With HSE06 hybrid DFT, we obtain for Sr2Bi2O2Se3 (C2/m) (-1.5% biaxial strain in the (001) plane) a calculated E_g (direct) of 1.865 eV, an elastic strain energy of 3.538 meV per atom and a direction-averaged in-plane stress σ_ip (positive for tension) of -1.486 GPa.
With HSE06+D3, we obtain for C10H12N2O8S2 (P-1) (under biaxial strain of +2% in the (001) plane) a calculated E_g (direct) of 5.174 eV.
With N12-SX, we obtain for CdI2-type SiS2 (P-3m1) a calculated E_g (direct) of 3.006 eV.
Calculations on ZnSc2GeN4 (I-42m) (on the lattice of ZnGa2GeN4) with M11 yield a calculated E_g (direct) of 9.650 eV.
With r2SCAN meta-GGA, we obtain for a 2D form of Pt3 S2 Se2 Te2 a calculated E_g (direct) of 1.083 eV.
With HSE06 hybrid DFT, we obtain for Be1 P2 (P2_1/c) a calculated E_g (direct) of 1.806 eV.
With DD-r2SCANH, we obtain for O4 Ta1 Y1 (Cmc2_1) a calculated E_g (direct) of 5.995 eV. Experimentally, O4 Ta1 Y1 (C2/c) has an optical gap of 5.0 eV (single crystal, absorption edge from Tauc plots of polarized transmittance).
Calculations on HfGa2F8 (C2/m) with evGW0@r2SCAN yield a calculated E_g (direct) of 7.694 eV.
Calculations on Cl1 I1 Sn1 (Pnma) (under uniaxial strain of -1% in the [010] direction) with DFT-LDA yield a calculated E_g (direct) of 2.373 eV.
Calculations on C2H2Cl4 (P2_1/c) (under 0.5 GPa) with GW (G0W0@r2SCAN) yield a calculated E_g (direct) of 8.441 eV.
Calculations on tetragonal TlSe with HSE06 hybrid DFT yield a calculated E_g (direct) of 1.268 eV. When it is measured, the smallest direct gap is 0.99 eV (in the basal plane, polarised optical measurement).
Calculations on C7H6ClNO2 (P-1) (under 6 GPa) with HSE06+D3 yield a calculated E_g (direct) of 4.281 eV and a directional harmonic mean hole mass ⟨1/m_h*⟩⁻¹ of 2.982 m_e.